First-principles data

[r2SCAN] ordered PbS0.25Te0.75 (R-3m), (0001) in-plane biaxial strain of -1.5%: volume = 32.2 Å³/atom
[rev-vdW-DF2] bismuthinite (Bi2S3) (Pnma), at 2 GPa: volume = 23.9 Å³/atom; vs measured: Bi2S3 (Pnma) at ambient pressure: volume = 24.91 Å³/atom (diffraction)
[PBEsol] Hf3MoC3N (Amm2): volume = 11.5 Å³/atom
[r²SCAN+rVV10] Re2SSeTe2 (R3m): volume = 22.2 Å³/atom
[PBEsol] MoN (P63/mmc), (11-20) in-plane biaxial strain of -1%: volume = 9.7 Å³/atom; vs measured: unstrained MoN (P63mc): volume = 10.01 Å³/atom (diffraction)
[MACE-MPA-0+D3(BJ) (machine-learned potential)] C3H7PO2 (P-1), at 2 GPa: volume = 9.4 Å³/atom
[PBEsol] Cr4Ru (I4/m): volume = 11.6 Å³/atom
[PBEsol] stillwellite-type CaBPO5: volume = 10.6 Å³/atom; vs measured: volume = 10.65 Å³/atom (diffraction)
[HSE03] Hf3Pd2Sn3 (P-62m): volume = 20.4 Å³/atom
[PET-OMAD-S (machine-learned potential)] wurtzite InSb (P63mc): volume = 34.6 Å³/atom; vs measured: InSb (F-43m): volume = 33.85 Å³/atom (diffraction)
[PBEsol] TiBi (Pm-3m): volume = 20.9 Å³/atom
[PBEsol] palmierite-type Sr3V2O8: volume = 13.9 Å³/atom; vs measured: volume = 14.10 Å³/atom (diffraction)
[PBEsol] chalcopyrite CuBSe2 (I-42d): volume = 16.6 Å³/atom
[HSE06] WAl4 (I4/m): volume = 15.2 Å³/atom
[HSE06] K2Cd (P6/mmm): volume = 45.5 Å³/atom
[HSE06] ordered Sn0.5Ge0.5Se0.5Te0.5 (R3m), (10-10) in-plane biaxial strain of +2%: volume = 28.4 Å³/atom